Computed values

[DFT (PBEsol)] YSeH [P-6m2], +0.8% uniaxial strain along [11-20]: lattice parameter c = 3.846 Å, volumetric mass density = 5.819 g/cm^3, average nearest-neighbour interatomic distance = 2.428 Å, shortest Se nearest-neighbour distance = 2.907 Å, longest Se bond length in the first coordination shell = 2.925 Å, average strain perpendicular to the loading direction = -0.158 %; vs observed: unstrained YSeH (P-6m2): c = 3.888 Å
[revPBE] WC-type niobium nitride, +2% biaxial strain in the (11-20) plane: V/N = 11.4 Å^3/atom; vs observed: unstrained NbN (P-6m2): volume = 10.44 Å³/atom (diffraction)